DFT results

At the GGA-PBE level, Sn2TaS2 (space group R3m) shows a formation enthalpy of -0.64 eV per atom. At the r²SCAN+rVV10 level, RbSbO2 (space group C2/c) shows a formation enthalpy of -1.67 eV per atom. At the r²SCAN+rVV10 level, Na2CaTeI2 (space group I4/mmm) shows a formation enthalpy of -1.59 eV per atom. According to r²SCAN+rVV10, Rb3Tl2Cl5 (space group P4/mmm) has a formation enthalpy of -1.85 eV per atom. According to r²SCAN, LiMgRhSn (space group F-43m) has a formation enthalpy of -0.55 eV per atom. According to optB86b-vdW, LuScO2I2 (space group Pma2) has a formation enthalpy of -2.70 eV per atom. According to r²SCAN, Ca2Pd2Ag (space group Immm) has a formation enthalpy of -0.61 eV per atom. According to r²SCAN+D4, SbI3 (space group P63/mmc) has a formation enthalpy of -0.23 eV per atom. Measurements on SbI3 (hexagonal, R-3) find a formation enthalpy of -0.2601 eV/atom (298 K). According to GGA-PBEsol, PrPd2Bi (space group Fm-3m) has a formation enthalpy of -0.69 eV per atom. According to GGA-PBEsol, Zr2CuP2 (space group P63/mmc) has a formation enthalpy of -1.14 eV per atom. According to rev-vdW-DF2, CaIn2As2 (space group R-3m) has a formation enthalpy of -0.62 eV per atom. At the r²SCAN+rVV10 level, BeHI (space group Cmc21) shows a formation enthalpy of -0.39 eV per atom. According to r²SCAN+rVV10, KZnSb (space group P-6m2) has a formation enthalpy of -0.49 eV per atom. At the r²SCAN level, CsIrS2 (space group P63/mmc) shows a formation enthalpy of -0.81 eV per atom. At the r²SCAN level, ZnZrN2 (space group P63/mmc) shows a formation enthalpy of -1.02 eV per atom. At the r²SCAN+rVV10 level, K2NiS2 (space group Immm) shows a formation enthalpy of -1.04 eV per atom. At the r²SCAN+rVV10 level, stibioclaudetite (SbAsO3) shows a formation enthalpy of -1.39 eV per atom. According to r²SCAN, Y2MgSi2 (space group P4/mbm) has a formation enthalpy of -0.79 eV per atom. At the r²SCAN level, Ti2Nb3S2 (space group I4/mmm) shows a formation enthalpy of -0.88 eV per atom. At the r²SCAN level, AcAu2Si2 (space group I4/mmm) shows a formation enthalpy of -0.57 eV per atom. According to r²SCAN, K2Ta2WO9 (space group P3) has a formation enthalpy of -2.75 eV per atom. At the r²SCAN level, XeCl2 (space group Ibam) shows a formation enthalpy of -0.08 eV per atom. At the r²SCAN level, LiRhSe2 (space group P-3m1) shows a formation enthalpy of -0.87 eV per atom. According to r²SCAN+D4, (NO2)NO2Cl2F4 (space group P1) has a formation enthalpy of -0.49 eV per atom. According to r²SCAN, Mg2TlGa (space group Fm-3m) has a formation enthalpy of -0.04 eV per atom. At the r²SCAN+D4 level, baddeleyite-type NbON (space group P21/c) shows a formation enthalpy of -2.06 eV per atom. According to GGA-PBEsol, Ca2PdPt (space group Fm-3m) has a formation enthalpy of -0.73 eV per atom. According to r²SCAN, half-Heusler LiZnN has a formation enthalpy of -0.39 eV per atom. As measured, LiZnN (F-43m) has a formation enthalpy of -137 kJ/mol (powder, high-temperature oxide melt drop solution calorimetry). According to r²SCAN+rVV10, Nb2CCl2 (space group R-3m) has a formation enthalpy of -1.25 eV per atom. At the r²SCAN+rVV10 level, VO2(ClO2) (space group Cmc21) shows a formation enthalpy of -1.27 eV per atom. At the r²SCAN level, Lu2CdS4 thiospinel shows a formation enthalpy of -1.92 eV per atom. At the r²SCAN level, Bi2O2(BO3) (space group Cmc21) shows a formation enthalpy of -1.58 eV per atom.